TiHfCN [R3m, No. 160] | r2SCAN meta-GGA | cell volume per atom 11.0 Å^3/atom
Fe7Ni [Pmmm, No. 47], (001) plane strained biaxially by -2.25% | HSE06 hybrid DFT | cell volume per atom 12.0 Å^3/atom
Rb2Cu2STe [Amm2] | PET-MAD-S 1.6 (machine-learned potential) | cell volume per atom 34.2 Å^3/atom
Li7SbO6 [R3, No. 146] | PET-OMat-S+D3(BJ) (machine-learned potential) | cell volume per atom 9.1 Å^3/atom [lab value: volume 9.05 Å³/atom (diffraction)]
GeSi5 [P3m1, No. 156], +2.4% strain applied along the [11-20] axis | r2SCAN meta-GGA | cell volume per atom 20.8 Å^3/atom
YRh3Si2 [P6/mmm, No. 191] | HSE06 hybrid DFT | cell volume per atom 15.7 Å^3/atom
La2DyAg [I4/mmm, No. 139] | DFT (PBEsol) | cell volume per atom 29.1 Å^3/atom
tantalum(IV) sulfide [R3m, No. 160], at p = 6 GPa | r2SCAN+D3(BJ)-ATM | cell volume per atom 17.8 Å^3/atom [lab value: TaS2 (Fmm2) at ambient pressure: volume 35.06 Å³/atom (diffraction)]
W2CrTe4Se2 [P3m1, No. 156], treated as non-magnetic | rev-vdW-DF2 | cell volume per atom 23.9 Å^3/atom
Ca2CdO3 [P-3m1, No. 164] | mBEEF | cell volume per atom 14.0 Å^3/atom
Zr3Ta5N6 [C2/m, No. 12] | r2SCAN meta-GGA | cell volume per atom 12.5 Å^3/atom
PbHg4S3Te2 [I4/mmm, No. 139] | MACE-MPA-0 (machine-learned potential) | cell volume per atom 26.3 Å^3/atom
A15 Ti3Ir [Pm-3n], +2% uniaxial strain along [001] | HSE06 hybrid DFT | cell volume per atom 15.5 Å^3/atom [lab value: unstrained Ti3Ir (Pm-3n): volume 15.64 Å³/atom (diffraction)]
Heusler MnCo2Ge, (111) plane strained biaxially by +2% | HSE06 hybrid DFT | cell volume per atom 12.2 Å^3/atom
W3Co2Al3 [P-62m, No. 189], (11-20) plane strained biaxially by -1.2% | HSE06 hybrid DFT | cell volume per atom 14.0 Å^3/atom
GaAs5Se6Te3 [P3m1, No. 156] | HSE06+D3 | cell volume per atom 24.2 Å^3/atom
Ga2SeS [R3m], +1% biaxial strain in the (0001) plane | r2SCAN+D3(BJ) | cell volume per atom 23.3 Å^3/atom
Ga4BAs4Sb [R3m, No. 160] | DFT (PBEsol) | cell volume per atom 22.0 Å^3/atom
Ir3Co [I4/mmm, No. 139], -2% strain applied along the [001] axis | DFT (PBEsol) | cell volume per atom 13.1 Å^3/atom
Si7C [Pm, No. 6] | DFT (PBEsol) | cell volume per atom 17.2 Å^3/atom
Mg7Sn [P-6m2, No. 187] | MACE-MPA-0 (machine-learned potential) | cell volume per atom 23.0 Å^3/atom
CsAlTe2 [Immm], at 4 GPa | DFT (PBEsol) | cell volume per atom 32.6 Å^3/atom
TiZr2S5Se [Cm, No. 8], (001) plane strained biaxially by -0.75% | PET-OMAD-S+D3(BJ) (machine-learned potential) | cell volume per atom 19.5 Å^3/atom
Cu2Ni3Sn2 [C2/m], at 3 GPa | DFT (PBEsol) | cell volume per atom 15.0 Å^3/atom
Ta4IrCu3 [Pmmm, No. 47] | HSE06 hybrid DFT | cell volume per atom 15.1 Å^3/atom
CaGe3Te4 [Pm, No. 6] | DFT (PBEsol) | cell volume per atom 27.1 Å^3/atom
CH3N3O2S [P-1, No. 2] | r2SCAN+D3(BJ) | cell volume per atom 11.1 Å^3/atom [lab value: volume 11.45 Å³/atom (120 K, diffraction)]
GeIn2Te4 [R-3m, No. 166] | rev-vdW-DF2 | cell volume per atom 30.1 Å^3/atom
Sb2CrO2S3 [I4/mmm, No. 139], (101)-layered antiferromagnetic order | DFT (PBEsol) | cell volume per atom 15.6 Å^3/atom
Co4Ga3Al [R-3m] | DFT (PBEsol) | cell volume per atom 11.4 Å^3/atom
double perovskite strontium nickel tungstate [I4/m, No. 87], +1% strain applied along the [001] axis | DFT (PBEsol) | cell volume per atom 12.1 Å^3/atom [lab value: unstrained Sr2NiWO6 (I4/m): volume 12.22 Å³/atom (diffraction)]
thortveitite (scandium disilicate) [C2/m, No. 12], at p = 5 GPa | r2SCAN meta-GGA | cell volume per atom 11.2 Å^3/atom [lab value: Sc2Si2O7 (C2/m) at ambient pressure: volume 11.47 Å³/atom (diffraction)]